First-principles data

Crystal  Symmetry  Functional  Calculated electronic band gap [eV]  expt.
CuPt-ordered In0.5Ga0.5As  R3m  HSE06  0.41  In0.5Ga0.5As (alloy): band gap = 0.8 eV (polycrystal, 100 K, direct, n = 5e16 to 2.5e18 cm-3, photoconductivity)
Ag2Br6Zr  P-31m  r2SCAN+rVV10  2.02  -
CdLi4P2  R3m  HSE06  1.82  -
La2Mo4O16Pb  C2  HSE06  4.25  -
Cl6FGe2In  P-6m2  HSE06  2.37  -
Br2OSr  R3m  r2SCAN  2.48  -
C3CoThY3  Imm2  r2SCAN  0.00  -
chalcopyrite As2CdGe  -  HSE06  0.52  band gap = 0.57 eV